{"compound": "Zn₂Hg₂MgSe₅", "space_group": "I-4m2", "method": "HSE03", "computed lowest direct bandgap [eV]": 1.192}
{"compound": "Pb₂Hg₂SSeTe₂", "space_group": "Cmm2", "method": "sX-LDA", "computed lowest direct bandgap [eV]": 1.253}
{"compound": "α-bismuth telluride", "system": "at 6 GPa", "method": "PBEsol+D3(BJ)", "computed lowest direct bandgap [eV]": 0.263, "experiment": "Bi2Te3 (R-3m) at ambient pressure: smallest direct gap 0.18 eV"}
{"compound": "InNaSTe", "space_group": "Cc", "method": "sX-LDA", "computed lowest direct bandgap [eV]": 2.038}
{"compound": "BeCN₂", "space_group": "I-4m2", "system": "(001)-plane biaxial strain: +1.5%", "method": "DD-r2SCANH", "computed lowest direct bandgap [eV]": 6.763}
{"compound": "Al₃GaAs₃Sb", "space_group": "Cm", "method": "HSE06", "computed lowest direct bandgap [eV]": 1.716}
{"compound": "HP-clinoenstatite magnesium metasilicate", "system": "(001)-plane biaxial strain: -2.25%", "method": "MS1", "computed lowest direct bandgap [eV]": 5.612, "experiment": "unstrained MgSiO3 (enstatite, Pbca): band gap 8.8 eV (300 K, normal-incidence specular reflectance)"}
{"compound": "ZnBeGe₂As₄", "space_group": "I-42m", "system": "at the lattice parameters of BeZnSn₂As₄", "method": "HISS", "computed lowest direct bandgap [eV]": 0.510}
{"compound": "TiSi₂C₃", "space_group": "P3m1", "system": "(10-10)-plane biaxial strain: +0.5%", "method": "HSE06", "computed lowest direct bandgap [eV]": 2.042}
{"compound": "GaSb₃Se₃Te₃", "space_group": "Pm", "system": "at the lattice parameters of InSb₃Se₃Te₃", "method": "HSE06", "computed lowest direct bandgap [eV]": 1.032}
{"compound": "Bi₂Mg₄AsPO₁₂", "space_group": "Amm2", "system": "at 1.5 GPa", "method": "HSE06", "computed lowest direct bandgap [eV]": 4.980}
{"compound": "Si2N2O", "space_group": "Cmc21", "system": "-3% biaxial strain in the (010) plane", "method": "B3PW91", "computed lowest direct bandgap [eV]": 7.528}
{"compound": "ScBiS₃", "space_group": "P2₁/m", "method": "PBE0", "computed lowest direct bandgap [eV]": 2.953}
{"compound": "HfSeTe", "space_group": "P3m1", "system": "(0001)-plane biaxial strain: +3%", "method": "HSE12s", "computed lowest direct bandgap [eV]": 1.516}
{"compound": "Ga3AlN4", "space_group": "P-43m", "system": "+0.8% biaxial strain in the (001) plane", "method": "MS-B86bl", "computed lowest direct bandgap [eV]": 2.268, "experiment": "Ga3AlN4 (alloy, P63mc): band gap 3.95 eV (film, 106 nm, 300 K, spectroscopic ellipsometry)"}
{"compound": "cadmium diphosphide (CdP₂)", "space_group": "Pna2₁", "system": "[010] axis strained uniaxially by -1%", "method": "evGW0@r2SCAN", "computed lowest direct bandgap [eV]": 2.551, "experiment": "unstrained CdP2 (P43212): band gap 2.02 eV (single crystal, 293 K)"}
{"compound": "GaBNP", "space_group": "P3m1", "system": "at 8 GPa", "method": "HSE06", "computed lowest direct bandgap [eV]": 1.625}
{"compound": "hexagonal magnesium boron nitride", "system": "(0001)-plane biaxial strain: +0.75%", "method": "MS1", "computed lowest direct bandgap [eV]": 1.758}
{"compound": "Cu2InAlS3Se", "space_group": "P1", "method": "PBEsol0+SOC", "computed lowest direct bandgap [eV]": 2.615}
{"compound": "CsAu", "space_group": "P-6m2", "method": "MS1", "computed lowest direct bandgap [eV]": 2.476}
{"compound": "ordered Ge₀.₁₂₅Si₀.₈₇₅", "space_group": "P-4m2", "method": "GFN1-xTB (tight binding)", "computed lowest direct bandgap [eV]": 0.503}
{"compound": "Cd₂MgSTe₂", "space_group": "I-4m2", "method": "HSE06@PBE", "computed lowest direct bandgap [eV]": 1.923}
{"compound": "In2Al4AsP3Sb2", "space_group": "C2", "method": "revPBE0", "computed lowest direct bandgap [eV]": 1.863}
{"compound": "Sr₂OTe", "space_group": "P4/nmm", "system": "at the lattice parameters of Ba₂OTe", "method": "DD-RSH-CAM+SOC", "computed lowest direct bandgap [eV]": 3.351}
{"compound": "GaAl2P3", "space_group": "P3m1", "system": "-2.4% biaxial strain in the (0001) plane", "method": "GLLB-SC", "computed lowest direct bandgap [eV]": 3.436}
{"compound": "PbZr₃Ba₄O₁₂", "space_group": "Im-3m", "system": "[111] axis strained uniaxially by -0.8%", "method": "r2SCAN+rVV10", "computed lowest direct bandgap [eV]": 3.008}
{"compound": "ordered CdI₁.₅Cl₁.₅", "space_group": "C2", "system": "(001)-plane biaxial strain: +3%", "method": "HSE06", "computed lowest direct bandgap [eV]": 3.570}
{"compound": "NbTaO₂Br₄I₂", "space_group": "Cm", "system": "[001] axis strained uniaxially by +1.6%", "method": "HSE06+D3(BJ)", "computed lowest direct bandgap [eV]": 1.825}
{"compound": "ordered ZnSe₀.₁₂₅Te₀.₈₇₅", "space_group": "P-4m2", "method": "evGW0@PBEsol", "computed lowest direct bandgap [eV]": 2.084}
{"compound": "Mg3ZnO4", "space_group": "Cmmm", "system": "+2% biaxial strain in the (001) plane", "method": "GW (G0W0@HSE06)", "computed lowest direct bandgap [eV]": 6.232}
{"compound": "Fr3LuF6", "space_group": "I4/m", "method": "HSE06", "computed lowest direct bandgap [eV]": 7.327}
{"compound": "InK₂CsCl₄", "space_group": "P2/m", "method": "HSE06", "computed lowest direct bandgap [eV]": 4.466}